First-principles data

the learned potential PET-OMATPES, at its own relaxed structure and not DFT's gives orthorhombic K4VP2I2 (No. 66) a volume, as a learned potential alone relaxes it of 39.20 Å³ per atom, a formation energy, as a learned potential alone relaxes it of -1.101 eV per atom and an energy above rivals, as a learned potential alone relaxes it of 51 meV per atom.
r2SCAN predicts that hexagonal KYPt2As2 (No. 194) (NSP calculation) has an energy of formation of -0.98 eV per atom.
r2SCAN gives CsReH7 (P4/mmm) a theoretical least direct gap of 2.03 eV.
r2SCAN+U predicts that orthorhombic Li3Ni2TaO6 (No. 70) has a volume of 9.2 Å³ per atom.
HSE06 predicts that rhombohedral calcium nitride chloride (No. 166) has an energy of formation of -1.62 eV per atom.
r2SCAN+rVV10 predicts that rhombohedral CaZn(CO3)2 (No. 148) has an energy of formation of -2.05 eV per atom.
r2SCAN gives orthorhombic uranium rhodium germanide (No. 62) a largest atomic moment of 2.04 μB, a magnetisation of 0.00 T and a size of the spin polarisation at Fermi level of 0.0 %. Experimentally, it has an ordered moment of 0.4 μB (orthorhombic TiNiSi type, for U) and a saturation moment per atom of 0.13 μB.
PBE gives tetragonal RuOs4Ir4 (No. 139) a shear modulus of 246 GPa and a Young's modulus of 602 GPa.
r2SCAN gives trigonal Li5CoNi2Si4 (No. 164) a density of 3.87 g/cm³, an energy above competing phases of 28 meV/atom, a cohesive energy of 3.76 eV/atom and a states at Fermi level of 0.27 per eV per atom.
r2SCAN predicts that monoclinic PdTa2S6 (No. 12) has a theoretical least direct gap of 0.61 eV.
r2SCAN gives hexagonal LaPt3Ag2 (No. 191) an energy of formation of -0.56 eV per atom.
r2SCAN gives Cr3Zn2C (P-3m1) a net moment of 0.00 μB per atom.
r2SCAN predicts that monoclinic MnV4N5 (No. 8) has a volume of 8.6 Å³ per atom.
r2SCAN gives cubic Li7Al12 (No. 216) a density of 1.71 g/cm³, a cohesive energy of 2.80 eV/atom and a states at Fermi level of 0.49 per eV per atom.
PBE gives TlF (Pbcm) a density of 7.13 g/cm³, an energy above competing phases of -303 meV/atom and a cohesive energy of 3.31 eV/atom. Experiment gives TlF (Pbcm) a density of 8.23 g/cm³ (277 K) and a cohesive energy of 582 kJ/mol (heats of formation).
r2SCAN+rVV10 gives hexagonal La3GaSbN3 (No. 176) (NSP calculation) an energy of formation of -1.19 eV per atom.
PBEsol predicts that tetragonal SrPd2Ge2 (No. 139) has a density of 7.62 g/cm³ and a states at Fermi level of 0.56 per eV per atom.
r2SCAN+rVV10 gives rhombohedral lutetium oxide chloride (No. 166) a volume of 18.1 Å³ per atom.
r2SCAN+rVV10 gives tetragonal NaMn2AgBi2 (No. 99) a volume of 23.5 Å³ per atom.
r2SCAN gives orthorhombic Ni5SnSiP3 (No. 36) a centre of the filled Ni d states of -2.91 eV.
HSE06 gives monoclinic KLuTiO4 (No. 11) a volume of 13.3 Å³ per atom.
r2SCAN predicts that monoclinic Rb2SnTe3 (No. 12) has a density of 4.08 g/cm³, an energy above competing phases of 11 meV/atom and a cohesive energy of 2.77 eV/atom.
HSE06 gives orthorhombic RuMoBr6 (No. 25) a band gap by HSE06 of 1.22 eV.
an optimally tuned hybrid (PBE-based) predicts that demicheleite-(Br) (bismuth sulfide bromide) has a tuned share of exact exchange at short range of 20.5 % and a spread of the Wannier function that it's tuned on of 3.68 Å².
r2SCAN gives orthorhombic Gd3Au4Ge4 (No. 71) a shear modulus of 47 GPa and a Young's modulus of 123 GPa.
r2SCAN gives triclinic LuHfTaO6 (No. 2) an energy of formation of -3.60 eV per atom.
r2SCAN predicts that U3Ir4Ge4 (Cm) has a largest atomic moment of 2.27 μB, a magnetisation of 0.02 T, a size of the spin polarisation at Fermi level of 12 % and a lead of parallel spins over the best other order of -21 meV per magnetic atom.
PBE predicts that hexagonal Ti4Fe3 (No. 191) has a density of 6.07 g/cm³, an energy above competing phases of 148 meV/atom, a cohesive energy of 5.34 eV/atom and a states at Fermi level of 0.78 per eV per atom.
HSE06 predicts that orthorhombic Cs4Au2SbP (No. 38) has a theoretical least direct gap of 1.70 eV.
PBEsol+U predicts that tetragonal manganese monoxide (No. 119) has a strongest infrared line of 394 cm⁻¹, a strength of the strongest infrared line of 734 km/mol per formula unit, a strength per volume of all the infrared lines of 38.79 km/mol per Å³, a share of the strongest infrared line in the strength of all of 71 % and a highest vibration at Γ, without the longitudinal shift of 394 cm⁻¹. Experiment gives MnO (rhombohedrally distorted rock salt, type-II antiferromagnetic, Fm-3m) a highest zone-centre phonon of 293.6 cm⁻¹ (single crystal, 4.3 K, inelastic neutron scattering).
r2SCAN predicts that cubic V4Os3Si (No. 229) (NSP calculation) has a density of 12.50 g/cm³, a cohesive energy of 6.20 eV/atom and a states at Fermi level of 1.53 per eV per atom.
r2SCAN gives trigonal Ir3TeI3Br4 (No. 156) an energy of formation of -0.30 eV per atom.